trigonal ordered InTe0.25Se0.5S0.25 (space group No. 156) by SevenNet-l3i5+D3(BJ) (machine-learned potential) -> formation energy per atom -0.44 eV per atom
SrRuO3 (space group Pnma) by r²SCAN -> cell volume per atom 12.1 Å³/atom; vs expt.: volume = 12.08 Å³/atom (diffraction)
triclinic C5H3IN2O2 (space group No. 1), at 4 GPa by TASK (remark: doubtful) -> average electron effective mass 2.43 m_0
BeLi2SiTe4 (space group I-42m) by GGA-PBEsol -> formation energy per atom -0.42 eV per atom
tetragonal FeHfPd6 (space group No. 123) by vdW-DF-cx -> average DOS within approximately ±0.2 eV of the Fermi level 0.448 states/eV per atom, spin polarisation near the Fermi level -16.14 %, maximum local spin moment 3.318 μ_B
rhombohedral AlAs4B3 (space group No. 160), +1% uniaxial strain along [1-100] by HSE -> calculated smallest direct gap 1.573 eV, E_strained − E_unstrained 1.123 meV/atom, uniaxial stress (+ tensile, − compressive) 2.297 GPa
Mo3PtS7Te (space group Pm), -1.2% uniaxial strain along [100] by rev-vdW-DF2 -> cell volume per atom 19.6 Å³/atom
orthorhombic Au5Mo (space group No. 65) by PBEsol+SOC (remark: not the ground state) -> net spin moment 0.34 μB/atom